Simulation summary

When tungsten molybdenum nitride (WMo$_2$N$_3$) (P$\bar{6}$m2) is calculated with SCAN (remark: doubtful: the average over energy may be far from the value at the Fermi level itself, and can even change the other way), the electronic density of states near the Fermi level (within about 0.4 eV) is 0.431 states/eV per atom.
We ran DFT-LDA on intermetallic YZr$_2$Ni$_3$Al$_3$ (Cm) and found that its electronic density of states near the Fermi level (within about 0.4 eV) is 0.594 states/eV per atom.
As measured, ZrN (Fm-3m) has a shear modulus of 157 GPa (cubic rocksalt), a Young's modulus of 510 GPa (fcc) and a Poisson's ratio of 0.26. We ran DFT (PBEsol) on rock-salt ZrN (Fm-3m) and found that its electronic density of states near the Fermi level (within about 0.4 eV) is 0.317 states/eV per atom, its G$_{VRH}$ is 162.9 GPa, its E$_{VRH}$ is 406.9 GPa, its polycrystalline Poisson's ratio ν (Hill average) is 0.249, its longitudinal wave velocity of the polycrystalline aggregate is 8.116 km s⁻¹ and its speed of sound (shear waves, polycrystal) is 4.693 km s⁻¹.
When orthorhombic monostrontium ruthenate (-1% uniaxial strain along [001]) is calculated with DFT (PBEsol), the electronic density of states near the Fermi level (within about 0.4 eV) is 0.832 states/eV per atom, the E$_{strained}$ − E$_{unstrained}$ is 0.591 meV per atom and the uniaxial stress σ (positive in tension) is -1.567 GPa.
When hafnium titanium silicide (Hf$_3$Ti$_5$Si$_8$) (Pmm2) (at 10 GPa) is calculated with DFT (PBEsol), the electronic density of states near the Fermi level (within about 0.4 eV) is 0.503 states/eV per atom.
We ran r2SCAN+rVV10 on AlB$_7$Sb$_8$ (P$\bar{6}$m2) (remark: doubtful) and found that its electronic density of states near the Fermi level (within about 0.4 eV) is 0.090 states/eV per atom.
When iron nickel oxide (FeNi$_5$O$_6$) (C2/m) (+2% biaxial strain in the (001) plane) is calculated with DFT (PBE) (remark: not the ground state; doubtful), the electronic density of states near the Fermi level (within about 0.4 eV) is 0.598 states/eV per atom, the spin polarization near the Fermi level is -52.52 % and the E$_{strained}$ − E$_{unstrained}$ is 5.227 meV per atom.
We ran PW91+U on cubic spinel Rh$_2$CuO$_4$ (at 3 GPa) (remark: doubtful: the average over energy may be far from the value at the Fermi level itself, and can even change the other way) and found that its electronic density of states near the Fermi level (within about 0.4 eV) is 0.632 states/eV per atom and its spin polarization near the Fermi level is -29.85 %.
We ran DFT (PBEsol) on intermetallic NaMg$_{14}$V (P$\bar{6}$m2) (+0.8% biaxial strain in the (0001) plane) and found that its electronic density of states near the Fermi level (within about 0.4 eV) is 0.528 states/eV per atom, its spin polarization near the Fermi level is 11.83 %, its max. atomic spin moment m$_s$ is 2.555 Bohr magnetons, its E$_{strained}$ − E$_{unstrained}$ is 0.711 meV per atom and its average in-plane stress (σ$_{xx}$ + σ$_{yy}$)/2 (tensile > 0) is 0.662 GPa.
When Ta2NbPS10 (Pmm2) is calculated with r2SCAN meta-GGA, the electronic density of states near the Fermi level (within about 0.4 eV) is 0.387 states/eV per atom.
We ran DFT (PBEsol) on hafnium titanium tantalum silicide (HfTi$_2$TaSi$_8$) (Pm) (at 4 GPa) and found that its electronic density of states near the Fermi level (within about 0.4 eV) is 0.354 states/eV per atom.
When alpha-pentatantalum trisilicide (started as I4/mcm) is calculated with DFT (PBE), the electronic density of states near the Fermi level (within about 0.4 eV) is 0.366 states/eV per atom.
We ran DFT (PBEsol) on HfZr2N3 (P21/m) and found that its electronic density of states near the Fermi level (within about 0.4 eV) is 0.319 states/eV per atom.
We ran r2SCAN+rVV10 on intermetallic MnRu$_2$Al (I4/mmm) (-3% biaxial strain in the (001) plane, other dimensions held) and found that its electronic density of states near the Fermi level (within about 0.4 eV) is 0.367 states/eV per atom and its max. atomic spin moment m$_s$ is 2.662 Bohr magnetons.
We ran DFT (PBE) on TaCr2 (P63/mmc) and found that its electronic density of states near the Fermi level (within about 0.4 eV) is 0.977 states/eV per atom.
We ran RPBE on spinel Ti$_2$LiO$_4$ (+1.5% biaxial strain in the (001) plane, other dimensions held) and found that its electronic density of states near the Fermi level (within about 0.4 eV) is 0.378 states/eV per atom, its E$_{strained}$ − E$_{unstrained}$ is 4.376 meV per atom and its average in-plane stress (σ$_{xx}$ + σ$_{yy}$)/2 (tensile > 0) is 3.992 GPa.
When calcium manganese nitride (Ca$_2$Mn$_2$N) (P4/mmm) (-0.5% biaxial strain in the (001) plane) is calculated with r2SCAN+rVV10, the electronic density of states near the Fermi level (within about 0.4 eV) is 0.625 states/eV per atom.
We ran LAK on HfWTi2O8 (Cm) (+4.5% uniaxial strain along [010]) and found that its electronic density of states near the Fermi level (within about 0.4 eV) is 0.280 states/eV per atom.
We ran DFT (PBEsol) on titanium vanadium niobium oxide (TiV$_2$NbO$_8$) (Cmmm) (-1.5% biaxial strain in the (001) plane, other dimensions held) and found that its electronic density of states near the Fermi level (within about 0.4 eV) is 0.449 states/eV per atom, its spin polarization near the Fermi level is 84.52 %, its max. atomic spin moment m$_s$ is 1.278 Bohr magnetons, its E$_{strained}$ − E$_{unstrained}$ is 8.265 meV per atom and its average in-plane stress (σ$_{xx}$ + σ$_{yy}$)/2 (tensile > 0) is -8.284 GPa.
When intermetallic Fe$_3$Co$_2$Ni (P2/m) (+2% biaxial strain in the (100) plane) is calculated with DFT (PBE), the electronic density of states near the Fermi level (within about 0.4 eV) is 0.887 states/eV per atom, the spin polarization near the Fermi level is -64.51 %, the max. atomic spin moment m$_s$ is 2.799 Bohr magnetons and the average in-plane stress (σ$_{xx}$ + σ$_{yy}$)/2 (tensile > 0) is 5.843 GPa.
When titanium iridium oxide (TiIr$_3$O$_8$) (C2/m) (+2.4% uniaxial strain along [010]) is calculated with DFT (PBE), the electronic density of states near the Fermi level (within about 0.4 eV) is 0.431 states/eV per atom, the E$_{strained}$ − E$_{unstrained}$ is 6.947 meV per atom and the uniaxial stress σ (positive in tension) is 8.573 GPa.
When tungsten hafnium sulfide (W$_3$HfS$_8$) (P$\bar{6}$m2) (on the lattice of W3VS8) is calculated with r2SCAN meta-GGA, the electronic density of states near the Fermi level (within about 0.4 eV) is 0.097 states/eV per atom.
We ran DFT (PBE) on intermetallic Gd$_2$CoGa$_4$Al$_4$ (P4/mmm) (+1.2% shear strain between [110] and [001]) and found that its electronic density of states near the Fermi level (within about 0.4 eV) is 0.420 states/eV per atom, its spin polarization near the Fermi level is -18.99 %, its max. atomic spin moment m$_s$ is 6.778 Bohr magnetons, its E$_{strained}$ − E$_{unstrained}$ is 0.464 meV per atom and its shear stress σ$_s$ is 0.680 GPa.
When intermetallic BaSrMg$_4$ (P6$_3$mc) is calculated with r2SCAN+rVV10 (remark: doubtful), the electronic density of states near the Fermi level (within about 0.4 eV) is 0.741 states/eV per atom.
We ran PBE+D3(BJ) on Sc2TeSe (P3m1) and found that its electronic density of states near the Fermi level (within about 0.4 eV) is 0.593 states/eV per atom, its G$_{VRH}$ is 29.06 GPa, its E$_{VRH}$ is 73.13 GPa, its elastic stiffness constant C$_{11}$ is 98.46 GPa, its elastic stiffness constant C$_{12}$ is 22.65 GPa and its elastic stiffness constant C$_{13}$ is 32.96 GPa.
We ran DFT (PBEsol) on ruthenium palladium nickel silicide (Ru$_4$PdNi$_3$Si$_4$) (Pm) (+0.5% uniaxial strain along [010]) and found that its electronic density of states near the Fermi level (within about 0.4 eV) is 0.717 states/eV per atom, its E$_{strained}$ − E$_{unstrained}$ is 0.228 meV per atom and its uniaxial stress σ (positive in tension) is 1.265 GPa.
We ran PBE+D3(BJ) on intermetallic AlCu (R$\bar{3}$m) and found that its electronic density of states near the Fermi level (within about 0.4 eV) is 0.324 states/eV per atom.
We ran DFT-LDA on Co$_8$SiGe$_3$ (Imm2) (at 16 GPa) and found that its electronic density of states near the Fermi level (within about 0.4 eV) is 1.059 states/eV per atom.
We ran GFN1-xTB (tight binding) on tantalum tungsten sulfide (TaW$_3$S$_8$) (Pmm2) and found that its electronic density of states near the Fermi level (within about 0.4 eV) is 0.285 states/eV per atom, its G$_{VRH}$ is 32.90 GPa, its E$_{VRH}$ is 84.10 GPa and its polycrystalline Poisson's ratio ν (Hill average) is 0.278.
When HfVSe4 (Pc) (-0.75% biaxial strain in the (001) plane) is calculated with DFT (PBEsol), the electronic density of states near the Fermi level (within about 0.4 eV) is 0.441 states/eV per atom, the spin polarization near the Fermi level is 69.43 %, the max. atomic spin moment m$_s$ is 1.300 Bohr magnetons, the E$_{strained}$ − E$_{unstrained}$ is 1.021 meV per atom and the average in-plane stress (σ$_{xx}$ + σ$_{yy}$)/2 (tensile > 0) is -0.981 GPa.
When BiNbTe4 (P21/m) is calculated with rev-vdW-DF2, the electronic density of states near the Fermi level (within about 0.4 eV) is 0.661 states/eV per atom.
We ran DFT (PBEsol) on vanadium(III) nitride (VN) (P6$_3$/mmc) and found that its electronic density of states near the Fermi level (within about 0.4 eV) is 0.454 states/eV per atom.